- monoclinic Co<sub>3</sub>Se<sub>4</sub> (tricobalt tetraselenide) (C2/m), (001) slab, 15.8 Å thick layer: DFT-PBEsol net magnetic moment 0.09 μB/atom
- rhombohedral TiBr<sub>3</sub> (titanium(III) bromide) (R-3), two-dimensional crystal, 2 ML: PBE+D3(BJ) net magnetic moment 0.25 μB/atom
- orthorhombic Co<sub>3</sub>Fe<sub>2</sub>Pt (Pmm2): DFT-r2SCAN net magnetic moment 1.91 μB/atom
- CuCr2S4 (Fd-3m): DFT-PBEsol net magnetic moment 0.72 μB/atom; vs experimental value: saturation moment per atom = 0.657 μB (spinel, 4.5 K)
- 2H-vanadium(IV) sulfide: vdW-DF net magnetic moment 0.27 μB/atom
- tetragonal CoNiAl<sub>2</sub> (P4/mmm): DFT-PBEsol net magnetic moment 0.12 μB/atom
- monoclinic VNbSe<sub>4</sub> (P2/m): vdW-DF-cx net magnetic moment 0.17 μB/atom
- orthorhombic CdCuGeO<sub>4</sub> (Pmc2<sub>1</sub>): mBJ net magnetic moment 0.14 μB/atom
- monoclinic HfVSe<sub>4</sub> (P2/m), two-dimensional crystal, 1 monolayer: DFT (LDA) net magnetic moment 0.19 μB/atom
- orthorhombic CdMnS<sub>2</sub> (100) (Pmn2<sub>1</sub>), 4.1 Å thick layer: DFT-PBEsol net magnetic moment 1.25 μB/atom
- tetragonal Ce<sub>2</sub>BiO<sub>2</sub> (I4/mmm): DFT-PBE net magnetic moment 0.40 μB/atom
- TiNbO<sub>4</sub>, slab model of the (100) surface, approximately 10 Å in thickness, {110}-oriented in the parent tetragonal frame, selenium in place of the outermost oxygen: DFT-PBE net magnetic moment 0.06 μB/atom
- GdSb (Fm-3m), (001) surface, 9.2 Å film: DFT (LDA) net magnetic moment 3.49 μB/atom
- tetragonal SrCoNiAs<sub>2</sub> (100) (I-4m2), 6.0 Å thick layer: DFT-PBE net magnetic moment 0.00 μB/atom
- FeCoMnNi (P4mm): DFT-PBEsol net magnetic moment 2.18 μB/atom; vs experimental value: FeCoMnNi (fcc, Fm-3m): saturation moment per atom = 0.19 μB (as-cast, not at 0 K)
- molysite (FeCl3) (R-3): DFT (LDA) (remark: not the ground state) net magnetic moment 1.21 μB/atom
- cubic Mn<sub>3</sub>Ge (111) (Pm-3m), 8.3 Å thick layer: WC net magnetic moment 1.43 μB/atom
- PtNi<sub>2</sub>, slab model of the (110) surface, slab thickness ca. 8 Å, Miller indices {100} in the underlying cubic lattice, Fe substitution at the outermost Pt positions: DFT (LDA) net magnetic moment 0.97 μB/atom
- MgFeF4 (Cmmm), (100) surface, 10.0 Å film: WC net magnetic moment 0.67 μB/atom
- MnCo2Pd (P4mm), (110) surface, 5.8 Å film: DFT-PBE net magnetic moment 1.99 μB/atom
- hexagonal GdZnSi (11-20) (P-6m2), 10.2 Å thick layer: DFT-PBEsol net magnetic moment 2.41 μB/atom
- monoclinic GdGaO<sub>3</sub> (gadolinium orthogallate) (C2/m): r2SCAN+D3(BJ) net magnetic moment 1.40 μB/atom
- YFe3 (R-3m): DFT-PBE net magnetic moment 1.38 μB/atom; vs experimental value: net moment = 1.22 μB/atom (at a low temperature)
- hexagonal CoCu (10-10) (P6<sub>3</sub>/mmc), 6.4 Å thick layer: DFT-PBEsol net magnetic moment 0.83 μB/atom